tetragonal AgNi2VS4 (P-42m, No. 111), +2% biaxial strain in (001), no Poisson relaxation
functional: PBEsol
net magnetization: 0.2 μB/atom

orthorhombic Ti3Nb2Ru3 (Cmmm, No. 65), shear strain of +3% between the [010] and [100] directions
functional: PBEsol
calculated bandgap energy: 0.0 eV

rhombohedral Cs2O (R-3m, No. 166)
functional: rev-vdW-DF2
electron effective mass m*: 0.34 m0

monoclinic Cu2HfTe3 (C2/m, No. 12), under uniaxial strain of -3.6% in the [100] direction
functional: PBEsol
cell volume per atom: 23 A^3/atom
experimental value: unstrained Cu2HfTe3 (C2/m): volume 24.42 Å³/atom (diffraction)

rhombohedral V3NiS6 (R-3, No. 148)
functional: BEEF-vdW
remark: doubtful: it includes the strain energy of another functional's geometry
formation enthalpy: -0.8 eV per atom

rhombohedral TiInF6 (R-3, No. 148)
functional: mBEEF
remark: doubtful: it includes the strain energy of another functional's geometry
formation enthalpy: -3.1 eV per atom

rhombohedral CdSc2SnO6 (R3, No. 146), at the lattice parameters of MgSc2SnO6
functional: QSGW
calculated smallest valence-to-conduction band gap at the same k-point: 5.798 eV

tetragonal Li2MnCl4 (I-4, No. 82), two-up, one-down spin sequence
functional: r²SCAN
net magnetization: 0.2 μB/atom

rhombohedral AsSb2Te4 (R-3m, No. 166)
functional: LDA
calculated bandgap energy: 0.0 eV

tetragonal MgPd6Al (P4/mmm, No. 123)
functional: HSE06
bulk elastic modulus: 148 GPa

cubic NaAc2FeO6 (Fm-3m, No. 225)
functional: HISS
remark: not the ground state
net magnetization: 0.3 μB/atom

C8H8N2S2 (C2/c), at 3 GPa
functional: HSE06+D3
crystal density: 1.748 g/cm3
mean nearest-neighbour distance: 1.165 Å
average distance from the S site to its first coordination shell: 1.683 Å

rhombohedral MgSc2S4 (R-3m, No. 166)
functional: r2SCAN+D3(BJ)
cell volume per atom: 24 A^3/atom
experimental value: MgSc2S4 (Fd-3m): volume 21.43 Å³/atom (diffraction)

orthorhombic AlBiS (Cmc21, No. 36), under biaxial strain of -1% in the (001) plane
functional: PBEsol
remark: doubtful
E_strain: 1.539 meV/atom

monoclinic Zn3Bi2S2Cl8 (C2/m, No. 12)
functional: rev-vdW-DF2
formation enthalpy: -1.0 eV per atom

rhombohedral Co4Al3Si (R3, No. 146)
functional: r2SCAN+rVV10
electronic density of states near the Fermi level (within about 0.2 eV): 0.752 states/eV per atom

ZnSnBi2 (Pmmn), +1% uniaxial strain along [001]
functional: r²SCAN
cell volume per atom: 28 A^3/atom

Heusler MnPd2Sb
functional: LDA
net magnetization: 1.1 μB/atom
experimental value: saturation moment per atom 1.1 μB (powder)

LiSc4Co2 (R-3m)
functional: PET-OMat-S (machine-learned potential)
bulk elastic modulus: 73 GPa

monoclinic MnAu8Cu2 (C2/m, No. 12), +1.5% biaxial strain in (100), no Poisson relaxation
functional: PBEsol
electronic density of states near the Fermi level (within about 0.4 eV): 0.326 states/eV per atom
spin polarization around the Fermi energy: -7.36 %
largest on-site spin moment: 4.079 μ_B
E_strain: 7.453 meV/atom
mean in-plane stress σ∥ (positive = tensile): 4.826 GPa

cubic Cs2AuRhF6 (Fm-3m, No. 225), at the lattice parameters of Cs2AgRhF6
functional: PBEsol
median optical excitation energy: 2.961 eV

Pd3Ag2Cu2 (C2/m)
functional: EAM (force field)
Hill-averaged shear modulus GH: 37.39 GPa
isotropic Young's modulus in the Voigt–Reuss–Hill (VRH) scheme: 103.6 GPa
Poisson's ratio (Hill): 0.385
vL (polycrystal): 4.317 km s⁻¹
vt (polycrystal): 1.868 km s⁻¹
Debye characteristic temperature from elastic data: 256.7 K

orthorhombic ordered Cd0.2Hg0.6Mg0.2Se (Imm2, No. 44), at 1.5 GPa
functional: PBEsol
reflectance R at λ = 589 nm: 31.87 %
refractive index at a wavelength of 589 nm: 3.320
refractive index at a wavelength of 193 nm: 2.188
193 nm extinction coefficient: 1.675

rhombohedral Sb4Te2S (R-3m, No. 166)
functional: LDA
C44: 43.62 GPa
Poisson's ratio (Hill): 0.257